Calculated properties

formula, space group, system, functional, remark, result, experiment
GaAl₂B₂N₅, Cm, +3.6% shear strain between [001] and [010], r²SCAN, without LO-TO splitting, highest optical phonon frequency at Γ 1012 cm^-1, -
ScLiTe₂, R3m, -, PET-OMAD-S+D3(BJ) (machine-learned potential), -, lowest optical phonon frequency at Γ (imaginary shown as negative) 78.70 cm^-1, -
GaTaO₄, Cmmm, +2% uniaxial strain along [010], r²SCAN, -, theoretical band gap 2.51 eV, "unstrained GaTaO4 (P2/c): band gap 4.61 eV (powder, diffuse reflectance)"
2H-VSe2, P63/mmc, -, PBEsol, -, net spin moment 0.28 μB/atom, -
Cs₄SiGeS₆, Cm, -, TASK, -, theoretical band gap 3.67 eV, -
LaSi₂, I4₁/amd, on the lattice of YSi2, HSE06, -, theoretical band gap 0.00 eV, "unstrained LaSi2 (I41/amd): band gap 0 eV (a metal, no gap)"
HfFeIrIn, F-43m, -2.4% biaxial strain in the (110) plane, PBEsol, -, volume per atom 15.2 Å³/atom, -
NiAs-type ScTe, P63/mmc, +1.5% uniaxial strain along [11-20], TM, doubtful, average electron speed at the Fermi level 3.141 10⁵ m/s, -
V, Pm-3n, -, TPSS, -, mean density of states in a window of roughly ±0.2 eV centred on E_F 1.344 states/eV per atom, -
chalcopyrite CuAlTe₂, -, -0.8% biaxial strain in the (001) plane, PBEsol+D3, -, lowest optical phonon frequency at Γ (imaginary shown as negative) 40.20 cm^-1, -
Au3In2Sn, R32, -, optB86b-vdW, -, volume per atom 22.6 Å³/atom, -
Cs2KAg3C6, C2/m, -, r²SCAN+rVV10, -, effective mass of electrons 0.50 mₑ, -
cubic SnO₂, Pa-3, -, N12, -, lowest optical phonon frequency at Γ (imaginary shown as negative) 93.65 cm^-1, -
Cs₂RbIrCl₆, Fm-3m, -, HSE06, -, theoretical band gap 3.63 eV, -
LaSnN, P4/nmm, -, r²SCAN, doubtful, intrinsic resistivity at 300 K 62.3 uOhm cm, -
AlGa₂BSb₃As, Pm, -, PBEsol, -, "isotropic shear modulus μ (Hill approximation) 37.16 GPa; polycrystalline Young's modulus (Hill) 93.21 GPa; highest zone-center phonon frequency of the computed cell 553.7 cm^-1; E_mix (ref. AlB₃Sb₃As and AlGa₃Sb₃As, both Pm) 28.07 meV/atom; Poisson's ratio from the Hill-averaged bulk and shear moduli 0.254; theoretical Vickers hardness (H_v, empirical model) 5.611 GPa", -
TeS₂, C2, +6.75% shear strain between [001] and [010], HSE06+D3, -, average nearest-neighbor distance ⟨d_NN⟩ 2.175 Å; min. Te–1NN distance 2.415 Å; maximum distance from Te to its first-shell neighbors 2.420 Å, -
TiSi₂C₃, P3m1, -, PBEsol+DMFT, -, theoretical band gap 1.26 eV, -
Cd2Zn3Te5, I-4m2, -, HSE03, -, theoretical lowest direct band-gap energy E_dir 1.673 eV, "Cd0.4Zn0.6Te (alloy, zincblende, F-43m): optical gap 1.7 eV (film, direct, thermally evaporated, annealed at 400 C in Ar, UV-VIS-NIR spectroscopy)"
CoInSi, P2₁/m, -, MACE-MPA-0 (machine-learned potential), -, isotropic shear modulus μ (Hill approximation) 47.66 GPa; polycrystalline Young's modulus (Hill) 123.5 GPa; Poisson's ratio from the Hill-averaged bulk and shear moduli 0.296; longitudinal wave speed c_L in a polycrystal 4.794 km s⁻¹; polycrystalline transverse sound velocity 2.581 km s⁻¹; Debye temperature (elastic) 343.2 K, -
ZrMoW₄, F-43m, -, HSE06, doubtful: it includes the strain energy of another functional's geometry, ΔE_f 0.22 eV per atom, -
HP1-SiS₂, -, "+2.4% uniaxial strain along [010], other dimensions held", HSE06+D3, -, theoretical band gap 4.40 eV, -
PbSi₃Ge₄, R3m, -, HSE06, -, volume per atom 23.6 Å³/atom, -
K₃TlIn₂I₆, Cm, -, HSE06, -, crystallographic density D_x 4.005 g/cm3; average nearest-neighbor distance ⟨d_NN⟩ 3.550 Å; unit cell dimension a 8.515 Å; unit-cell edge length b 14.75 Å; c-axis length 9.122 Å; angle between the a and c axes of the conventional cell 108.1 °, -